Calculated properties

Calculations on Zn2Co2Si (space group P-3m1) with DFT (PBEsol) yield a volume of 13 Å³/atom.
With DFT-LDA, we obtain for SnCuNb2 (space group P4/mmm) a volume of 16 Å³/atom.
With hybrid DFT (HSE06), we obtain for SnTa3 (space group Pm-3n) (biaxial ε∥ = -2.4%, (001) plane) a volume of 18 Å³/atom. When unstrained SnTa3 (Pm-3n) is measured, the volume is 18.36 Å³/atom (diffraction).
Calculations on TaAlPb2O6 (space group Pmm2) with DFT (PBEsol) yield a volume of 12 Å³/atom.
With DFT (r2SCAN), we obtain for C2SiGe3 (space group Imm2) a volume of 15 Å³/atom.
Calculations on CaTe (space group P63/mmc) (under a pressure of 1.5 GPa, initially wurtzite-type) with DFT (r2SCAN) yield a volume of 38 Å³/atom. Measurements on CaTe (Fm-3m) at ambient pressure find a volume of 31.93 Å³/atom (diffraction).
With r²SCAN+SOC, we obtain for PdMgSrGe2 (space group I-4m2) a volume of 21 Å³/atom.
Calculations on ZrTaC2 (space group Pmmn) with DFT-LDA yield a volume of 11 Å³/atom.